DFT results

Calculations on RaBa3N2F2 in Cm, #8 with HSE06 hybrid DFT yield a calculated band gap of 1.89 eV.
Calculations on LiMgAlH6 in R3, #146 with r2SCAN meta-GGA yield a calculated band gap of 3.56 eV.
With HSE06 hybrid DFT, we obtain for rorisite (CaClF) in P4/nmm a calculated band gap of 7.29 eV.
With HSE06 hybrid DFT, we obtain for NaPF6 in Fm-3m, #225 a calculated band gap of 9.80 eV.
With GW (G0W0@HSE06), we obtain for NaAgAl2Se4 in I-4, #82 a calculated band gap of 3.53 eV.
Calculations on Sr3Ir2O7 in P2/c, #13 with r2SCAN meta-GGA yield a calculated band gap of 0.13 eV. When Sr3Ir2O7 (phase not stated) is measured, the band gap is 0.18 eV (charge gap).
With HSE06 hybrid DFT, we obtain for CaAl2O4 in C2, #5 a calculated band gap of 5.98 eV.
Calculations on Ca2InN in Cmcm, #63 with r2SCAN meta-GGA yield a calculated band gap of 0.00 eV. In the lab, it shows a band gap of 0 eV (a metal, no gap).
With r2SCAN meta-GGA, we obtain for Sr4LaO(BO3)3 in Cm, #8 a calculated band gap of 4.62 eV.
With GW (G0W0@HSE06), we obtain for Sr4Bi2O in I4mm, #107 a calculated band gap of 1.97 eV.
With HSE06 hybrid DFT, we obtain for CrVO4-type InPO4 in Cmcm a calculated band gap of 4.46 eV. Experimentally, it has a band gap of 4.5 eV (orthorhombic).
With HSE06 hybrid DFT, we obtain for FeSi-type OsSi in P213 a calculated band gap of 1.14 eV. As measured, OsSi (P213) has a band gap of 0.34 eV (cubic FeSi type, 300 K).
With HSE06 hybrid DFT, we obtain for CaHfGeO5 in C2/c, #15 a calculated band gap of 5.62 eV.
Calculations on Sr3SnI2 in Immm with HSE06 hybrid DFT yield a calculated band gap of 0.49 eV.
With r2SCAN+rVV10, we obtain for chalcopyrite CuAlTe2 a calculated band gap of 1.70 eV. Measurements on it find a band gap of 2.06 eV.
Calculations on ordered Hg0.25Zn0.75Se in I-42m, #121 with HSE06 hybrid DFT yield a calculated band gap of 1.58 eV.
Calculations on 6H-perovskite Ba3MgSb2O9 with HSE06 hybrid DFT yield a calculated band gap of 4.82 eV.
With HSE06 hybrid DFT, we obtain for HfZr3O8 in I-42m a calculated band gap of 5.83 eV.
Calculations on Na5Ca2Al(PO4)4 in Cc with HSE06 hybrid DFT yield a calculated band gap of 6.62 eV.
Calculations on SrLaZnRuO6 in P21 with HSE06 hybrid DFT yield a calculated band gap of 2.62 eV.
Calculations on BaUSi2O8 in Cmcm, #63 with HSE06 hybrid DFT yield a calculated band gap of 4.62 eV.
Calculations on K2PbF4 in P21/c, #14 with HSE06 hybrid DFT yield a calculated band gap of 5.57 eV.
Calculations on Ca3BiP in Pm-3m, #221 with HSE06 hybrid DFT yield a calculated band gap of 0.62 eV.
Calculations on KBC2NH9 in P21/c, #14 with HSE06+D3 yield a calculated band gap of 5.03 eV.